Simulation summary

Formula  Space group  System  Functional  Remark  Result  expt.
K2FeC4O4  Fddd  -  HISS  -  calculated maximum bandgap in the neighbourhood of the Fermi energy 5.040 eV; calculated energy gap between occupied and unoccupied states 5.040 eV  -
Ge3AsP2  C2/m  -  DFT (LDA)  -  calculated maximum bandgap in the neighbourhood of the Fermi energy 0.630 eV; calculated energy gap between occupied and unoccupied states 0.630 eV  -
cinnabar-type HgSe  P3221  Mn substituting for Hg, 1 in 12  DFT-HSE06  -  calculated maximum bandgap in the neighbourhood of the Fermi energy 1.273 eV; calculated energy gap between occupied and unoccupied states 1.273 eV; net spin magnetization integrated over the cell 5 Bohr magnetons; max. atomic spin moment ms 4.532 Bohr magnetons  undoped HgSe (F-43m): band gap = 0.0 eV (zero-gap material)
monoclinic Ga2S3  Cc, No. 9  -  PBE0  -  calculated maximum bandgap in the neighbourhood of the Fermi energy 3.662 eV; calculated energy gap between occupied and unoccupied states 3.662 eV  band gap = 3.2 eV
rubidium zinc sulfide (Rb2Zn3S4)  Ibam, No. 72  -  r2SCAN+D3(BJ)  -  calculated maximum bandgap in the neighbourhood of the Fermi energy 3.379 eV; calculated energy gap between occupied and unoccupied states 3.379 eV  -
LaTl2P2S7  C2/m, No. 12  point defect Zn(Tl) (3-fold site), 25% Zn doping  DFT-HSE06  -  calculated maximum bandgap in the neighbourhood of the Fermi energy 2.225 eV; calculated energy gap between occupied and unoccupied states 0.000 eV  -
BeCdSe2  Pna21  Sb substituting for Se (site 1 of 2), 1 in 16  DFT-HSE06  -  calculated maximum bandgap in the neighbourhood of the Fermi energy 1.358 eV; calculated energy gap between occupied and unoccupied states 0.744 eV; net spin magnetization integrated over the cell 1 Bohr magnetons; max. atomic spin moment ms 0.221 Bohr magnetons  -
Al4PAs2Sb  I-42m, No. 121  -  r2SCAN+D3(BJ)-ATM  -  calculated maximum bandgap in the neighbourhood of the Fermi energy 1.514 eV; calculated energy gap between occupied and unoccupied states 1.514 eV  -
GeSi13  P1, No. 1  -  DFT-HSE06  -  calculated maximum bandgap in the neighbourhood of the Fermi energy 1.141 eV; calculated energy gap between occupied and unoccupied states 1.141 eV  -
Al5P2As3  C2, No. 5  -  DFT-HSE06  doubtful: differences from other cells or methods may come from unequal k-meshes, smearings or other settings  calculated maximum bandgap in the neighbourhood of the Fermi energy 2.164 eV  -
TlCdZrF7  Cmcm  neutral F vacancy (site 4 of 4), 40-atom cell  DFT-HSE06  doubtful: a label or description may not fit the structure that was computed  calculated maximum bandgap in the neighbourhood of the Fermi energy 3.704 eV; calculated energy gap between occupied and unoccupied states 1.470 eV; max. atomic spin moment ms 0.148 Bohr magnetons  -
scheelite-type YVO4  -  point defect Ni(V), 25% Ni doping  DFT (LDA)  doubtful  calculated maximum bandgap in the neighbourhood of the Fermi energy 0.970 eV  undoped YVO4 (I41/amd): optical gap = 3.7 eV (powder, 295 K, inflection point of the photoluminescence excitation edge)
ZnGa2Se4  P-42m  As substituting for Se, 1 in 16  GW (G₀W₀@r2SCAN)  -  calculated maximum bandgap in the neighbourhood of the Fermi energy 1.111 eV; calculated energy gap between occupied and unoccupied states 1.111 eV  undoped ZnGa2Se4 (defective stannite, I-42m): band gap = 2.32 eV (single crystal, 298 K, optical absorption)
NaHF2  R-3m, No. 166  point defect Pb(Na), 1 out of 8  HSE06@PBE  -  calculated maximum bandgap in the neighbourhood of the Fermi energy 5.457 eV; calculated energy gap between occupied and unoccupied states 1.284 eV; net spin magnetization integrated over the cell 1 Bohr magnetons; max. atomic spin moment ms 0.202 Bohr magnetons  -
Cd6HgSe7  R3m  neutral Hg-on-Cd antisite (site 3 of 6), 42-atom cell  DFT-HSE06  -  calculated maximum bandgap in the neighbourhood of the Fermi energy 1.002 eV; calculated energy gap between occupied and unoccupied states 1.002 eV  -
barium vanadium oxide (Ba3V2O8)  R-3m, No. 166  -  PBE0  -  calculated maximum bandgap in the neighbourhood of the Fermi energy 6.228 eV; calculated energy gap between occupied and unoccupied states 6.228 eV  optical gap = 3.57 eV (powder, diffuse reflectance edge)
TiVRhGa  F-43m  Cu substituting for Rh, 1 in 8  HISS  -  calculated maximum bandgap in the neighbourhood of the Fermi energy 1.129 eV; calculated energy gap between occupied and unoccupied states 1.129 eV; net spin magnetization integrated over the cell 26 Bohr magnetons; max. atomic spin moment ms 2.634 Bohr magnetons  -
CuAu-ordered CuInS2  P-4m2  -  r2SCANh+SOC  -  calculated maximum bandgap in the neighbourhood of the Fermi energy 1.014 eV; calculated energy gap between occupied and unoccupied states 1.014 eV  CuInS2 (chalcopyrite, I-42d): band gap = 1.53 eV
magnesium bismuth fluoride (MgBi2F12)  P-1, No. 2  point defect O(F) (site 4 of 6), 1 out of 24  HISS  -  calculated maximum bandgap in the neighbourhood of the Fermi energy 4.663 eV; calculated energy gap between occupied and unoccupied states 4.663 eV; net spin magnetization integrated over the cell 1 Bohr magnetons; max. atomic spin moment ms 0.921 Bohr magnetons  -
Zn2SnSiO6  C2  Bi substituting for Sn, 1 in 4  MS0  -  calculated maximum bandgap in the neighbourhood of the Fermi energy 1.423 eV; calculated energy gap between occupied and unoccupied states 0.477 eV  -
lanthanum copper selenide (LaCuSe2)  P2_1/c, No. 14  point defect Cl(Se) (3-fold site), 1 out of 16  DFT-HSE06  -  calculated maximum bandgap in the neighbourhood of the Fermi energy 1.554 eV; calculated energy gap between occupied and unoccupied states 0.000 eV  -
post-perovskite MgGeO3  Cmcm  Ti substituting for Mg, 1 in 6  DFT-HSE06  doubtful: the moment doesn't fit the electron count, so bands are partly filled on this k-mesh  calculated maximum bandgap in the neighbourhood of the Fermi energy 3.418 eV; calculated energy gap between occupied and unoccupied states 0.000 eV; net spin magnetization integrated over the cell 1.75 Bohr magnetons; max. atomic spin moment ms 1.445 Bohr magnetons  undoped MgGeO3 (Pbca): optical gap = 5.68 eV (polycrystal, 295 K, diffuse reflectance)
cesium lead iodide (CsPbI3)  Cmcm, No. 63  -  DD-r2SCANH  -  calculated maximum bandgap in the neighbourhood of the Fermi energy 3.961 eV; calculated energy gap between occupied and unoccupied states 3.961 eV  -
rubidium yttrium thallium chloride (RbYTl2Cl6)  R3, No. 146  point defect v(Cl)^0 (site 2 of 2), supercell size: 30 atoms  DD-RSH-CAM  -  calculated maximum bandgap in the neighbourhood of the Fermi energy 4.101 eV; calculated energy gap between occupied and unoccupied states 1.784 eV; net spin magnetization integrated over the cell 1 Bohr magnetons; max. atomic spin moment ms 0.214 Bohr magnetons  -